## MnP-type chromium phosphide
SevenNet-0 (machine-learned potential) results
V/N: 12.2 Å³ per atom
measured: volume = 12.47 Å³/atom (diffraction)

## α-Al2O3 (space group R-3c)
SevenNet-0 (machine-learned potential) results
V/N: 8.8 Å³ per atom
measured: volume = 8.47 Å³/atom (diffraction)

## K2PdBr3Cl (space group Amm2)
revPBE results
V/N: 36.8 Å³ per atom

## Ag3CrO4Br (space group P4/nmm)
PBEsol+U results
V/N: 16.1 Å³ per atom

## Fe3NiO4 (space group Pm-3m)
SevenNet-l3i5 (machine-learned potential) results
V/N: 10.4 Å³ per atom

## ordered InP0.5Sb0.5 (space group P3m1)
PET-OMat-S (machine-learned potential) results
V/N: 31.4 Å³ per atom

## Ga2TeSe (space group P63mc)
r²SCAN+D3(BJ) results
V/N: 27.5 Å³ per atom

## YZnAsO (space group P4/nmm)
PBE results
V/N: 17.5 Å³ per atom

## Th2Ga (space group I4/mcm)
r²SCAN+D4 results
V/N: 27.4 Å³ per atom
measured: volume = 27.75 Å³/atom (diffraction)

## diamond cubic silicon
Tersoff (force field) results
V/N: 20.0 Å³ per atom
measured: volume = 20.02 Å³/atom (diffraction)

## demicheleite-(I) (bismuth sulfoiodide) (space group Pnma)
PBEsol results
V/N: 29.9 Å³ per atom
measured: volume = 29.62 Å³/atom (diffraction)

## yttrium orthovanadate (YVO4) (space group I4_1/amd)
MACE-MPA-0 (machine-learned potential) results
V/N: 13.9 Å³ per atom
measured: volume = 13.28 Å³/atom (diffraction)

## Fe3Ni5 (space group P2/m)
LDA results
V/N: 10.3 Å³ per atom

## sulvanite-type copper tantalum selenide (space group P-43m)
PBEsol results
V/N: 21.9 Å³ per atom

## selenium (Se) (space group C2)
r²SCAN+D3(BJ) results
V/N: 27.0 Å³ per atom
measured: Se (P21/c): volume = 29.25 Å³/atom (150 K, diffraction)

## InGaAlN3 (space group Cm)
PBEsol results
V/N: 12.3 Å³ per atom